DFT results

| Formula | Symmetry | System | observed | Functional | Remark | Theoretical E_g^dir [eV] |
|---|---|---|---|---|---|---|
| SnS | - | ultrathin sheet | - | DFT (PBE) | - | 1.563 |
| AgInI2 | - | ultrathin sheet, uniaxial strain ε_xx = +1.6%, x ∥ shortest lattice vector | - | HSE06@PBE | - | 2.910 |
| wurtzite ZnO | P63mc | +1% uniaxial strain along [11-20] | unstrained ZnO (P63mc): band gap 3.2 eV (300 K) | HSE06@PBE | - | 2.428 |
| cubic LaAlO3 | Pm-3m | - | LaAlO3 (R-3c): band gap 5.6 eV (single crystal, optical measurement) | GW (G0W0@PBE) | - | 4.968 |
| KBr | Fm-3m | on the lattice of KI | unstrained KBr (rock salt, Fm-3m): band gap 7.4 eV (mostly low-temperature values) | GW (G0W0@PBE) | - | 6.510 |
| ordered Cd0.25Mg0.75O | #156 | - | - | HSE06@PBE | - | 2.565 |
| Sr2ZrHfO6 | P4/mmm | - | - | HSE06@PBE | - | 5.377 |
| CdTiP2 | #160 | - | - | hybrid DFT (HSE06) | - | 1.658 |
| cubic CsSnBr3 | Pm-3m | +2% uniaxial strain along [110] | - | GW (G0W0@PBE) | - | 1.362 |
| PbSrTi2O6 | #225 | - | - | HSEsol | doubtful: the step to a band edge, which was taken from another method's bands, may not hold here | 3.421 |
| HfWO5 | #107 | - | - | HSE03 | - | 2.677 |
| NbF5 | #87 | with the lattice vectors of BiF5 | - | PBE+D3(BJ) | - | 4.620 |
| Cs2SiF6 | #225 | - | - | DFT (LDA) | - | 7.545 |
| ZrSn2PtSe8 | C2/m | +1.5% shear strain between [001] and [010] | - | DFT (PBEsol) | doubtful: the gap is so narrow that the bands may be crossed or inverted | 0.060 |
| YAlO3 | #148 | P = 2 GPa | - | mBJ | - | 6.386 |
| CaCdBiF | #129 | - | - | HSEsol | - | 0.723 |
| Cd2SnSiN4 | #7 | with the lattice vectors of Zn2SnSiN4 | - | DFT (PBE) | - | 1.159 |
| rhombohedral BaTiO3 | - | +0.8% equibiaxial strain in (10-10) | unstrained BaTiO3 (tetragonal, P4mm): smallest direct gap 3.05 eV (single crystal, 298 K, from k^2 extrapolation, optical absorption edge) | hybrid DFT (HSE06) | - | 4.612 |
| Al3P2As | #156 | -1% [0001] uniaxial strain | - | HSE06@PBE | - | 2.484 |
| ZrPtSe4 | P2/m | +1.5% uniaxial strain along [100] | - | PBE0 | - | 1.505 |
| Ga4Al4P7As | P3m1 | - | - | PBE0@PBE | - | 2.742 |
| TlInSeTe | Ima2 | +2% biaxial strain in the (010) plane | - | HSE06@PBE | - | 0.871 |
| chalcopyrite CuGaSe2 | #122 | P = 4 GPa | CuGaSe2 (chalcopyrite, I-42d) at ambient pressure: band gap 1.72 eV | hybrid DFT (HSE06) | - | 1.532 |
| Sr2TiSnO6 | I4/m | -0.8% uniaxial strain along [100] | - | r2SCANh | - | 4.474 |